C4H14Br2N2 (P21/c): theory against experiment

Volume
- calculated, r2SCAN+rVV10: 9.87 Å³/atom
- lab: 10.26 Å³/atom (293 K, diffraction)